Calculated properties

Within Stillinger-Weber (force field), CdHg2ZnS4 (Amm2) (+4.5% (100) biaxial strain) is found to have a volume per atom of 25 Å³ per atom. ScPb2SbO6 (Fm-3m) was studied in PBEsol, where its volume per atom equals 13 Å³ per atom. Within PET-MAD-S 1.6 (machine-learned potential), Sb5As3 (Cm) (remark: doubtful: it relaxed to a cell whose proportions differ from the given one's by over 8%) is found to have a volume per atom of 29 Å³ per atom. Within PET-MAD-S 1.6 (machine-learned potential), ordered Cd0.1Zn0.9 (Amm2) (under an applied pressure of 10 GPa) is found to have a volume per atom of 13 Å³ per atom. Within GFN1-xTB (tight binding), InGaAlP3 (P3m1) is found to have a volume per atom of 23 Å³ per atom. MnFeCo3Ni3 (Pmmm) was studied in LDA, where its volume per atom equals 10 Å³ per atom. Within MACE-MPA-0 (machine-learned potential), SrTiO3 (P4mm) (at 3 GPa) is found to have a volume per atom of 12 Å³ per atom. Experiment gives SrTiO3 (Pm-3m) at ambient pressure a volume of 11.91 Å³/atom (diffraction). Ba3ZrTi2Se9 (P4mm) (+2.4% (100) biaxial strain) was studied in SevenNet-0 (machine-learned potential), where its volume per atom equals 29 Å³ per atom.